First-principles data

Within GFN1-xTB (tight binding), wurtzite InP (#186) (biaxial ε∥ = -2%, (0001) plane) (remark: without LO-TO splitting) is found to have a maximum zone-center phonon frequency (no LO-TO splitting) of 351 cm⁻¹. Experimentally, unstrained InP (zinc blende (B3), F-43m) has a highest zone-centre phonon of 306.9 cm⁻¹ (confocal micro-Raman).
CdHgZnTe3 (#156) (biaxial ε∥ = -3.6%, (0001) plane) was studied in Stillinger-Weber (force field) (remark: without LO-TO splitting), where its maximum zone-center phonon frequency (no LO-TO splitting) equals 271 cm⁻¹.
Within SevenNet-0 (machine-learned potential), GaScO3 (#148) (in the unit cell of GaAlO3) (remark: without LO-TO splitting) is found to have a maximum zone-center phonon frequency (no LO-TO splitting) of 775 cm⁻¹.
Within DFT (r2SCAN), ScAl3C3 (#194) (biaxial ε∥ = +0.75%, (0001) plane) (remark: without LO-TO splitting) is found to have a maximum zone-center phonon frequency (no LO-TO splitting) of 846 cm⁻¹.
Within vdW-DF-cx, 1T-SnS2 (under biaxial strain of +1% in the (0001) plane, other dimensions fixed) (remark: without LO-TO splitting) is found to have a maximum zone-center phonon frequency (no LO-TO splitting) of 324 cm⁻¹. As measured, unstrained SnS2 (P-3m1) has a highest zone-centre phonon of 339 cm⁻¹ (single crystal, room-temperature far-infrared reflectivity).
Within DFT-PBEsol, InAl2 (#139) (under an applied pressure of 8 GPa) (remark: without LO-TO splitting) is found to have a maximum zone-center phonon frequency (no LO-TO splitting) of 318 cm⁻¹.
Within DFT-PBEsol, rock-salt HfC (Fm-3m) (+2% uniaxial strain along [001], other dimensions held) (remark: without LO-TO splitting) is found to have a maximum zone-center phonon frequency (no LO-TO splitting) of 465 cm⁻¹.
An ultrathin sheet of PtSe2 was studied in SevenNet-0 (machine-learned potential) (remark: without LO-TO splitting), where its maximum zone-center phonon frequency (no LO-TO splitting) equals 169 cm⁻¹.
Within EAM (force field), TaW (Cmmm) (-1.5% uniaxial strain along [100]) (remark: without LO-TO splitting) is found to have a maximum zone-center phonon frequency (no LO-TO splitting) of 200 cm⁻¹.
Ga4NP3 (#115) was studied in PET-OMAD-S (machine-learned potential) (remark: without LO-TO splitting), where its maximum zone-center phonon frequency (no LO-TO splitting) equals 472 cm⁻¹.
Within EAM (force field), Fe2Co3Pt3 (#115) (remark: without LO-TO splitting) is found to have a maximum zone-center phonon frequency (no LO-TO splitting) of 259 cm⁻¹.
2H-GaSb was studied in DFT-PBE (remark: without LO-TO splitting), where its maximum zone-center phonon frequency (no LO-TO splitting) equals 213 cm⁻¹. Experiment gives GaSb (zinc blende, F-43m) a highest zone-centre phonon of 225.6 cm⁻¹ (Raman scattering).
Within DFT-PBE, PbFCl (#194) (uniaxial [0001] strain of +0.5%) (remark: without LO-TO splitting) is found to have a maximum zone-center phonon frequency (no LO-TO splitting) of 237 cm⁻¹.
Within PET-MAD-S 1.6 (machine-learned potential), Al2NP (#156) (biaxial ε∥ = +2%, (0001) plane) (remark: without LO-TO splitting) is found to have a maximum zone-center phonon frequency (no LO-TO splitting) of 662 cm⁻¹.
Within PET-OMat-S (machine-learned potential), ordered Ga0.2Sc0.8N (#160) (remark: without LO-TO splitting) is found to have a maximum zone-center phonon frequency (no LO-TO splitting) of 663 cm⁻¹.
Within DFT (LDA), YAlPAs (#160) (in the unit cell of InAlPAs) (remark: without LO-TO splitting) is found to have a maximum zone-center phonon frequency (no LO-TO splitting) of 394 cm⁻¹.
Within MACE-MPA-0 (machine-learned potential), CdIn2SnO6 (#187) (remark: without LO-TO splitting) is found to have a maximum zone-center phonon frequency (no LO-TO splitting) of 600 cm⁻¹.
Ga2InB3N6 (#156) was studied in PET-OMat-S (machine-learned potential) (remark: without LO-TO splitting), where its maximum zone-center phonon frequency (no LO-TO splitting) equals 1210 cm⁻¹.
ordered Ga0.75Al0.25As (#115) (under biaxial strain of +2% in the (001) plane, other dimensions fixed) was studied in DFT-PBE (remark: without LO-TO splitting), where its maximum zone-center phonon frequency (no LO-TO splitting) equals 349 cm⁻¹.
Within DFT (r2SCAN), ordered Mg0.5Zn0.5O (#166) (-2.25% strain along [0001], no Poisson relaxation) (remark: without LO-TO splitting) is found to have a maximum zone-center phonon frequency (no LO-TO splitting) of 573 cm⁻¹.
2H β-GaSe was studied in PBE+D3(BJ) (remark: without LO-TO splitting), where its maximum zone-center phonon frequency (no LO-TO splitting) equals 303 cm⁻¹. In experiments on GaSe (P63/mmc), the highest zone-centre phonon is 306.4 cm⁻¹ (hexagonal layered (beta), single crystal, Raman scattering).
Within DFT-PBEsol, delafossite CuInO2 (#166) (remark: without LO-TO splitting) is found to have a maximum zone-center phonon frequency (no LO-TO splitting) of 655 cm⁻¹. When it is measured, the highest zone-centre phonon is 678 cm⁻¹ (3-layer polytype, powder, Raman).
An ultrathin sheet of ordered GaTe0.5Se0.5 (εxx = +2%, other strain components zero, x ∥ shortest lattice vector) was studied in PET-OMat-S (machine-learned potential) (remark: without LO-TO splitting), where its maximum zone-center phonon frequency (no LO-TO splitting) equals 274 cm⁻¹.
HgZnSSe (Pmm2) was studied in DFT-PBEsol (remark: without LO-TO splitting), where its maximum zone-center phonon frequency (no LO-TO splitting) equals 270 cm⁻¹.